Ba2WO5 (Pnma) (+2% uniaxial strain along [001]) was studied in HSE06 hybrid DFT, where its calculated smallest direct gap equals 4.316 eV. Experimentally, unstrained Ba2WO5 (Pnma) has a band gap of 3.9 eV (powder, UV-vis diffuse reflectance).
Within r2SCAN meta-GGA, Ag2 Cd1 Se1 Sn1 Te3 (Cm) is found to have a frequency of the lowest Γ-point optical mode (negative values denote imaginary frequencies) of 27.21 1/cm.
Within DFT-LDA, Al2 As1 Cu1 Te2 (I-4m2) is found to have a C13 of 54.40 GPa, a C33 of 93.93 GPa, a C44 of 38.97 GPa, a Poisson's ratio (Voigt–Reuss–Hill average) of 0.307, a longitudinal wave velocity of the polycrystalline aggregate of 4.672 km s⁻¹ and a polycrystalline transverse sound velocity of 2.464 km s⁻¹.
C1 Mo2 Si2 Y1 (P4/mmm) was studied in GGA-PBEsol, where its average volume per atom equals 15.3 Å^3/atom.
Within HSE06 hybrid DFT, Hg1 Mg3 Pb2 S6 (P3m1) (fixed Mg3Cd2HgS6 cell) is found to have a ⟨d_NN⟩ of 2.461 angstrom and an average distance from the Pb site to its 4 nearest neighbors of 2.747 angstrom.
Within r2SCAN+SOC, Cd3 Mg1 S2 Se2 (R3m) ((0001)-plane biaxial strain: +1%) is found to have an average volume per atom of 21.2 Å^3/atom.
Al4 Sc5 Y1 (P4/mmm) was studied in PET-OMat-S (machine-learned potential), where its C44 equals 69.15 GPa, its Poisson's ratio (Voigt–Reuss–Hill average) equals 0.273, its longitudinal wave velocity of the polycrystalline aggregate equals 5.781 km s⁻¹, its polycrystalline transverse sound velocity equals 3.228 km s⁻¹ and its Θ_D (elastic) equals 386.5 K.
NbSe2 (P63/mmc) was studied in GFN1-xTB (tight binding) (remark: without LO-TO splitting), where its highest-frequency Γ mode without LO–TO splitting equals 273 1/cm.
Within HISS, CrB-type strontium monosilicide is found to have a calculated band gap of 0.00 eV.
La1 Zr3 (P4/mmm) was studied in GGA-PBEsol, where its C13 equals 53.71 GPa, its C33 equals 84.61 GPa, its C44 equals 40.76 GPa, its intraband plasma frequency ω_p (isotropic average) equals 5.348 eV, its free-carrier plasma energy in the c direction equals 4.761 eV and its ⟨ρλ⟩ (orientational average) equals 8.067 10⁻¹⁶ Ω m².
Ni2 Re1 Ti3 (P4/mmm) (under uniaxial strain of +1.5% in the [100] direction) was studied in r2SCAN meta-GGA, where its average volume per atom equals 14.0 Å^3/atom.
Mo1 Pt4 V1 (Pmmm) was studied in PET-MAD-S 1.6 (machine-learned potential), where its frequency of the lowest Γ-point optical mode (negative values denote imaginary frequencies) equals 73.98 1/cm.
Al1 Ga1 In2 Se4 (P1) ((001)-plane biaxial strain: +1.6%) was studied in GGA-PBEsol (remark: doubtful), where its direction-averaged optical dielectric constant equals 11.49 and its long-wavelength refractive index n_∞ averaged over polarisation directions equals 3.389.
Within GGA-PBEsol, Sm2ZnIn (P4/mmm) (remark: without LO-TO splitting) is found to have a highest-frequency Γ mode without LO–TO splitting of 126 1/cm.
Within DD-PBE0, Al1 In1 N4 Sc2 (P3m1) (fixed Sc2GaAlN4 cell) is found to have a calculated band gap of 3.35 eV.
Within EAM (force field), Ni5 Ta1 (P-62m) (under uniaxial strain of -3% in the [0001] direction) is found to have an average volume per atom of 11.5 Å^3/atom.
Ca1 Ge6 Pt2 Sr1 (Amm2) was studied in GGA-PBEsol (remark: without LO-TO splitting), where its highest-frequency Γ mode without LO–TO splitting equals 252 1/cm.
Within PET-OMat-S (machine-learned potential), LaRhGe (I41md) is found to have a frequency of the lowest Γ-point optical mode (negative values denote imaginary frequencies) of 24.60 1/cm.
Within GFN1-xTB (tight binding), Al3 P4 Sb1 (P3m1) (remark: without LO-TO splitting) is found to have a highest-frequency Γ mode without LO–TO splitting of 417 1/cm.
Within DFT-LDA, Cd1 Hg1 Mg2 Te6 Zn2 (P2) (remark: doubtful: the cell isn't fully relaxed) is found to have a hole effective mass (harmonic mean over directions) of 0.326 m_0 and a ΔE_mix vs. P2 MgCdZnTe3 and P2 MgHgZnTe3 of -0.072 meV atom⁻¹.
Ni3 Pd1 Si8 (Pm-3m) was studied in MS0, where its ΔE_f equals -0.13 eV per atom.
Within r2SCAN meta-GGA, MoWGe2Si2 (C2/m) is found to have an electrical resistivity at 300 K of 17.6 uOhm cm.
Within GGA-PBEsol, AgC2N3 (Pnma) (-3% uniaxial strain along [001]) (remark: without LO-TO splitting) is found to have a highest-frequency Γ mode without LO–TO splitting of 2335 1/cm.
Within GGA-PBEsol, Y6WO12 (R-3) (-3% biaxial strain in the (11-20) plane) is found to have a frequency of the lowest Γ-point optical mode (negative values denote imaginary frequencies) of 103.7 1/cm, a direction-averaged optical dielectric constant of 4.673 and a long-wavelength refractive index n_∞ averaged over polarisation directions of 2.162.
Within r2SCAN meta-GGA, Ba2 S5 Se1 (C2) (remark: doubtful: the cell and its end members may not have kept one structure) is found to have a ΔE_mix vs. Aea2 BaS3 and Aea2 BaSe3 of -4.332 meV atom⁻¹.
Within TM, Hf1 S1 Se3 Ti1 (P3m1) (at a pressure of 1 GPa) is found to have a calculated band gap of 0.00 eV.
Within HISS, MgMn4Se2Te3 (I-4m2) is found to have a calculated band gap of 2.09 eV.
Within GGA-PBEsol, C5 Si4 Sn1 (I-4m2) (remark: doubtful) is found to have a hole effective mass (harmonic mean over directions) of 0.525 m_0.
Within GGA-PBEsol, Ge1 Mg1 O6 Y2 (R-3) is found to have a frequency of the lowest Γ-point optical mode (negative values denote imaginary frequencies) of 80.22 1/cm, a direction-averaged optical dielectric constant of 4.299, a long-wavelength refractive index n_∞ averaged over polarisation directions of 2.073 and a birefringence n_∥ − n_⊥ relative to the optic axis of -0.047.
Within r2SCAN+D3(BJ), Cs1 H2 Pt1 (Cmcm) (remark: doubtful: the k-mesh, or the interpolation on it, may be too coarse) is found to have a N(E) within ~0.2 eV of E_F of 0.077 states/eV per atom.
Within MACE-MPA-0 (machine-learned potential), Ag1 Cr1 Ni2 (P4/mmm) (at a pressure of 2.5 GPa) is found to have an average volume per atom of 12.8 Å^3/atom.
Within GGA-PBEsol, boron subphosphide (B6P) (R-3m) is found to have an electron band mass of 0.37 m_0.